* Sr2ZrSnO6 [P4/m, no. 83], ε_biax = +2% in the (001) plane, all other strains zero: DFT-PBE directionally averaged hole effective mass (harmonic mean) 1.196 m0
* RbCaInP2 [P-4m2], +2.4% biaxial strain in the (001) plane, other dimensions held: DFT (LDA) calculated minimum vertical band gap 0.650 eV
* Cs2GeBrI5 [I4mm]: PET-OMAD-S (machine-learned potential) (remark: without LO-TO splitting) ω_max(Γ) 179 cm-1
* PtPdNi2Ge4 [Pm], -1% biaxial strain in the (001) plane: DFT-PBEsol a 5.462 Å, cell parameter along the b axis 3.497 Å, lattice parameter c 6.043 Å, crystallographic density Dx 10.21 g/cc, mean nearest-neighbor separation 2.387 Å, distance from nickel to the closest atom in its first coordination shell 2.363 Å
* L11 NiCu [R-3m, no. 166], 4.5 GPa: DFT-PBEsol V/N 10.5 Å³ per atom
* lutetium tantalate (LuTaO4) [P-4m2, no. 115]: DFT-PBEsol directionally averaged hole effective mass (harmonic mean) 1.512 m0
* SnGeSeTe [Pmm2, no. 25], ε_biax = +1.5% in the (001) plane, all other strains zero: PET-MAD-S 1.6 (machine-learned potential) lowest Γ-point phonon frequency excluding acoustic modes (imaginary reported as negative) -55.34 cm-1
* MoTi2Se6 [C2/m], on the lattice of MoSn2Se6: HSEsol magnetization M 0.24 μB per atom
* rutile TiO2 [P42/mnm]: DFT-PBE crystallographic density Dx 4.144 g/cc, mean nearest-neighbor separation 1.959 Å, a 4.646 Å, lattice parameter c 2.965 Å, closest interatomic contact involving titanium 1.959 Å; vs experiment: density = 4.25 g/cm³ (rutile), a = 4.59 Å (tP6)
* HfZr2NbS8 [Pmm2, no. 25]: DFT-PBEsol heat of formation -1.35 eV/atom
* zinc-blende gallium antimonide [F-43m, no. 216], ε_biax = -4.5% in the (111) plane, all other strains zero: DFT-PBE (remark: without LO-TO splitting) ω_max(Γ) 239 cm-1; vs experiment: GaSb (F-43m): highest zone-centre phonon = 226 cm⁻¹ (by Raman scattering, on a bulk sample)
* Sc2AlGaO6 [R3]: DFT-PBE a 5.165 Å, lattice parameter c 13.68 Å, crystallographic density Dx 4.455 g/cc, mean nearest-neighbor separation 1.954 Å, distance from oxygen to the closest atom in its first coordination shell 1.895 Å, distance from O to its farthest first-shell neighbor 2.198 Å
* NaAg2PS4 [I-42m, no. 121]: PBE+D4 calculated E_gap 1.50 eV
* ZrTi2Zn2Sn2 [Fmmm, no. 69], -3% (010) biaxial strain: DFT (LDA) (remark: doubtful: the average over energy may be far from the value at the Fermi level itself, and can even change the other way) density of electronic states g(E) within roughly 0.2 eV on either side of the Fermi level 0.673 states/eV per atom
* ordered In0.5Al1.5O3 [R3, no. 146]: DFT-PBEsol crystallographic density Dx 5.117 g/cc, mean nearest-neighbor separation 1.898 Å, a 4.963 Å, lattice parameter c 13.32 Å, average nearest-neighbor distance at the 6-coordinate In site 2.169 Å
* AlBNP [P-6m2, no. 187], -0.75% (0001) biaxial strain: PET-OMat-S+D3(BJ) (machine-learned potential) lowest Γ-point phonon frequency excluding acoustic modes (imaginary reported as negative) 49.12 cm-1
* MgGeSi2As4 [I-4, no. 82]: DFT-PBE heat of formation -0.06 eV/atom
* HgMnS2 [P3m1, no. 156]: DFT-PBE heat of formation -0.33 eV/atom
* wurtzite gallium nitride [P6_3mc, no. 186], +0.8% (10-10) biaxial strain: PET-OMAD-S+D3(BJ) (machine-learned potential) (remark: without LO-TO splitting) ω_max(Γ) 676 cm-1; vs experiment: unstrained GaN (P63mc): highest zone-centre phonon = 692 cm⁻¹ (300 K, inelastic x-ray scattering)
* Sn4SSe5Te2 [P3m1, no. 156], +3% (0001) biaxial strain: PBE+D3 V/N 27.6 Å³ per atom
* RuCoIr2Si8 [P4mm, no. 99]: DFT-PBEsol crystallographic density Dx 7.372 g/cc, mean nearest-neighbor separation 2.392 Å, a 3.844 Å, lattice parameter c 11.72 Å, average nearest-neighbor distance at the 8-coordinate Ir site 2.455 Å
* Ni2TaSi [P4mm, no. 99]: DFT-r2SCAN density of electronic states g(E) within roughly 0.2 eV on either side of the Fermi level 0.704 states/eV per atom, Fermi-surface average of vF 3.748 10⁵ m/s
* HfZrTi2O8 [P-4m2, no. 115]: SevenNet-0 (machine-learned potential) heat of formation -3.15 eV/atom
* D03-ordered triiron aluminide, 5 GPa: DFT-PBEsol (remark: doubtful: the average over energy may be far from the value at the Fermi level itself, and can even change the other way) density of electronic states g(E) within roughly 0.2 eV on either side of the Fermi level 0.906 states/eV per atom, spin polarization around the Fermi energy -23.44 %